Computed values

compound  space group  system  theory  remark  result  experiment
anti-Ruddlesden–Popper Ca4As2O  I4/mmm  Sn_{As}, with 10% tin  rSCAN  -  M_tot per cell 1 Bohr magnetons; largest on-site spin moment 0.380 Bohr magnetons  -
tungstenite (tungsten(IV) sulfide)  P6_3/mmc  Cl_{S}, doped at 1 in 16, biaxially strained by +2% in the (0001) plane  PBE+D3(BJ)  -  ΔE_sub 1.66 eV  -
HfTi3  Imm2  -  PET-MAD-S 1.6 (machine-learned potential)  -  atomic volume 18.8 Å3/atom  -
AlIn3P2As2  Fmm2  -  DFT-PBEsol  -  hole effective mass mh* harmonically averaged over directions 0.117 m₀; ΔH_mix relative to In2PAs (P-4m2) and Al2PAs (P-4m2) 2.483 meV atom⁻¹  -
BeZn2SSe2  P3m1  (11-20) surface plane, t_film = 5.7 Å  DFT-HSE06  -  VBM depth below vacuum 6.54 eV  -
zhangpeishanite (BaFCl)  -  (100) surface plane, t_film = 10.9 Å  DFT-PBE  doubtful: it includes the strain energy of another functional's geometry  surface energy σ 0.39 J m-2  -
Co2HfSi2  I4/mmm  (100) surface plane, t_film = 3.7 Å  DFT-PBE  -  workfunction 4.66 eV  -
MgZnSe2  P3m1  -  DFT-PBEsol  -  min. optical phonon freq. at Γ (imag. as negative) 49.13 cm⁻¹; direction-averaged optical dielectric constant 5.978  -
AuNiSn  I4/mmm  (001) surface plane, t_film = 6.3 Å  DFT-r2SCAN  -  average nearest-neighbor distance 2.653 Å; slab thickness between the outermost nuclei 3.630 Å; minimum nearest-neighbour distance 2.617 Å  -
In2NP  P3m1  N_{i}⁰, pure-element reservoirs, 36-atom supercell  PET-OMAD-S (machine-learned potential)  -  E_f 1.74 eV  -
Pt3NiSi4  P21/m  (010) surface, 7.1 Å film  DFT-r2SCAN  -  calculated E_gap 0.00 eV  -
LaNiBN  P4/nmm  -  DFT-PBEsol  -  density of states N(E) averaged over approximately EF ± 0.2 eV 0.437 states/eV per atom  -
epsilon-indium(II) selenide  -  2D sheet, layer number N = 1  PBE+D3(BJ)  -  hole effective mass mh* harmonically averaged over directions 3.767 m₀  -
Ni3Fe  Cmmm  -  DFT-PBEsol  -  unit cell dimension a 4.914 Å; unit-cell edge length b 7.010 Å; c-axis length 2.461 Å  -
β-Ge3N4  P63/m  -  HSE06@PBE  -  calculated E_gap 3.26 eV  -
2H-stannic sulfide  P-3m1  2D sheet, 4 layers thick  r2SCAN+D3(BJ)  -  calculated direct gap Eg,dir 2.113 eV  bulk SnS2 (CdI2 type, P-3m1): smallest direct gap 2.88 eV (single crystal, forbidden direct transitions, optical absorption)
CdI2-type cobalt(IV) oxide  -  2D sheet, layer number N = 1  r2SCAN+D3(BJ)  -  cleavage energy 0.36 J m-2  -
Pt6GaBi  P4/mmm  Ge_{Ga}, substituted fraction x = 1/4  DFT-PBE  -  density of states N(E) averaged over approximately EF ± 0.4 eV 0.528 states/eV per atom  -
AsI3  R-3  -  PBE+D3(BJ)  -  Hill-averaged shear modulus GH 9.48 GPa; Hill-averaged Young's modulus 23.33 GPa; C11 36.38 GPa; C12 8.52 GPa; C13 5.84 GPa; C33 21.65 GPa  -
beta-cristobalite SiO2  I-42d  (110) surface, 12.5 Å film  revPBE+D3(BJ)  -  calculated direct gap Eg,dir 3.892 eV  bulk SiO2 (P42/mnm): optical gap 8.75 eV (single crystal, 290 K, optical absorption threshold)
TlAlBr4  C2/m  2D sheet, layer number N = 1  rev-vdW-DF2  -  VBM depth below vacuum 6.49 eV  -
Cd2Hg2SeTe3  R3m  (11-20) surface plane, t_film = 6.9 Å  PBE+D3(BJ)  doubtful: it includes the strain energy of another functional's geometry  surface energy σ 0.34 J m-2  -
Sc3InN4  C2/m  -  PET-OMat-S (machine-learned potential)  -  enthalpy of formation -1.39 eV atom⁻¹  -
ZrHfO4  Cmmm  -  MACE-MPA-0 (machine-learned potential)  -  atomic volume 13.0 Å3/atom  -
Mo4S4Se3Te  Pm  Nb_{Mo} (next to 5 S and 1 Se), with 25% niobium  rev-vdW-DF2  -  calculated largest energy gap near the Fermi level 0.285 eV; calculated HOMO-LUMO gap 0.000 eV  -
LaY2TaO7  Cmcm  -  DFT-PBEsol  -  conduction-band effective mass 1.76 m₀  -
A-type lutetium sesquioxide  P-3m1  (0001) surface plane, t_film = 17.3 Å  DFT-PBEsol  -  calculated E_gap 3.59 eV  bulk Lu2O3 (Ia-3): band gap 5.5 eV (optical edge)
Cu2InAlO4  C2/m  -  DFT (LDA)  -  min. optical phonon freq. at Γ (imag. as negative) 107.2 cm⁻¹  -
CoAg  P-6m2  (11-20) surface, 4.0 Å film  DFT-PBEsol  -  net spin moment 0.90 Bohr magnetons per atom  -
cadmium metaarsenate  P-31m  (11-20) surface plane, t_film = 7.3 Å  DFT-PBE  -  CBM depth below vacuum 6.06 eV  -
nickel monogermanide  Pmmn  (010) surface plane, t_film = 8.4 Å  DFT-PBE  -  average nearest-neighbor distance 2.384 Å; slab thickness between the outermost nuclei 6.716 Å; minimum nearest-neighbour distance 2.347 Å  -
pentaniobium trisilicide  P6_3/mcm  V_{Nb}⁰ (15-fold site), supercell of 32 atoms, under niobium-rich conditions  DFT-PBE  -  E_f 2.92 eV  -